DFT results

At the HSE06 level, trigonal SrCaNBr (#164) shows a theoretical minimum direct energy gap of 3.157 eV.
According to HSE06, tetragonal Ag2CuTaTe4 (#111) (at 3 GPa) has a theoretical minimum direct energy gap of 2.228 eV.
According to HISS, kesterite Cu2ZnGeTe4 (+0.5% biaxial strain in the (110) plane) has a theoretical minimum direct energy gap of 1.257 eV, an E_strain of 0.457 meV/atom and an average in-plane normal stress (+ tensile, − compressive) of 0.540 GPa.
According to PBEsol0, rhombohedral PtN2O2 (#166) (+4.5% biaxial strain in the (0001) plane, other dimensions held) has a theoretical minimum direct energy gap of 4.132 eV.
At the r2SCAN level, rhombohedral HgZn4Te5 (#160) (at 1 GPa) shows a theoretical minimum direct energy gap of 0.941 eV.
According to evGW0@r2SCAN, rhombohedral Sn3SSe5 (#146) (+2.4% shear strain between [1-100] and [11-20]) has a theoretical minimum direct energy gap of 1.616 eV. When unstrained Sn3SSe5 (alloy, P-3m1) is measured, the optical gap is 1.41 eV (300 K, piezoreflectance).
At the M06-SX level, orthorhombic Sr2Bi2O7 (#74) (-2.4% uniaxial strain along [001], other dimensions held) shows a theoretical minimum direct energy gap of 2.511 eV.
According to r2SCAN, orthorhombic SnGeSi2O8 (#71) has a theoretical minimum direct energy gap of 3.344 eV.